Calculated properties

Task: estimate the HISS+SOC result for ZrSc₃ (P-6m2).
Answer: DOS within ~0.2 eV of EF 1.390 states/eV per atom and average band velocity magnitude at EF 2.214 10⁵ m/s

Q: What does r2SCAN give for AlPt₂Mg (I4/mmm)?
A: The DOS within ~0.2 eV of EF is 0.237 states/eV per atom and the average band velocity magnitude at EF is 10.10 10⁵ m/s.

Task: estimate the HSE12 result for MgPd₂Zr (Fm-3m).
Answer: computed band-gap energy 0.00 eV

Q: What does LDA give for ZrWS₂Se₂ (P3m1) ((0001) biaxial strain, ε = +0.8%)?
A: The DOS within ~0.2 eV of EF is 0.299 states/eV per atom.

Task: estimate the r2SCAN+SOC result for AgSrSi (P6₃/mmc).
Answer: formation energy per atom -0.36 eV atom⁻¹

Q: What does PBEsol give for TiNbRu2 (Cmcm)?
A: The average volume per atom is 14.8 Å³ per atom.

Task: estimate the M06-SX result for Al₂Ag₂S₃Se (C2).
Answer: computed band-gap energy 3.12 eV

Task: estimate the vdW-DF3-opt2 result for PtSn₂SSe₅ (P3m1) (at a pressure of 6 GPa).
Answer: average volume per atom 21.1 Å³ per atom

Task: estimate the MS2 result for SnZnCa (P6₃mc) (at a pressure of 0.5 GPa).
Answer: average volume per atom 23.0 Å³ per atom
Experimentally, SnZnCa (P63mc) at ambient pressure has a volume of 23.86 Å³/atom (diffraction).

Q: What does PBEsol give for wurtzite GaP (P63mc) (at 0.5 GPa) (remark: without LO-TO splitting)?
A: The top zone-centre optical mode is 369 1/cm.
In the lab, GaP (F-43m) at ambient pressure shows a highest zone-centre phonon of 364.2 cm⁻¹ (far-infrared ellipsometry).

Task: estimate the HSE06+BSE result for VGaO₄ (I-4).
Answer: exciton binding energy (lowest direct state) 2.674 eV, lowest optically allowed excitonic transition energy 3.178 eV and refractive index n at 589 nm with electron-hole interaction 1.782

Task: estimate the LDA result for Pt₂SeS (Fmmm).
Answer: computed band-gap energy 0.24 eV

Task: estimate the rigid-ion Morse (force field) result for ZnGeO₃ ilmenite ((0001) biaxial strain, ε = -1.2%).
Answer: average volume per atom 9.6 Å³ per atom

Task: estimate the BEEF-vdW result for Ba2HfZrP4 (P2/m).
Answer: DOS within ~0.2 eV of EF 0.150 states/eV per atom

Task: estimate the SevenNet-l3i5 (machine-learned potential) result for ZnCuSr₂O₄ (P4/mmm).
Answer: B0 67 GPa

Task: estimate the HSE06 result for Al₃P₂As (I-4m2) ((001) biaxial strain, ε = +2%).
Answer: computed band-gap energy 2.01 eV

Q: What does PBEsol give for Dy2CN2O2 (P-3m1) (on the lattice of La2CN2O2)?
A: The avg. NN distance rNN is 1.814 Å and the average distance from the Dy site to its 7 nearest neighbors is 2.508 Å.

Q: What does B3LYP give for TiCdSO₆ (P312)?
A: The computed band-gap energy is 3.71 eV.

Task: estimate the HSE06 result for In₂Au₂Co (P3m1).
Answer: DOS within ~0.2 eV of EF 0.253 states/eV per atom, spin polarisation near the Fermi level -11.15 % and largest atomic spin magnetic moment 2.038 μ_B

Q: What does LDA give for Al₄In₃SbAs₆ (Cm)?
A: The computed band-gap energy is 0.20 eV.

Q: What does PBEsol+SOC give for Cu2NiSiS3Te (Cm)?
A: The largest atomic spin magnetic moment is 0.780 μ_B and the magnitude of the largest atomic orbital magnetic moment is 0.083 μ_B.

Task: estimate the SevenNet-0 (machine-learned potential) result for In₃PtPd₂ (P-3m1).
Answer: average volume per atom 18.2 Å³ per atom

Q: What does PBEsol give for Cd₄ZnS₂Te₃ (R3m)?
A: The minimum optical phonon frequency ω_min at the Γ point (imaginary modes negative) is 21.45 1/cm.

Task: estimate the r2SCAN result for Na₃SbSe₄ (I-42m) (remark: without LO-TO splitting).
Answer: top zone-centre optical mode 251 1/cm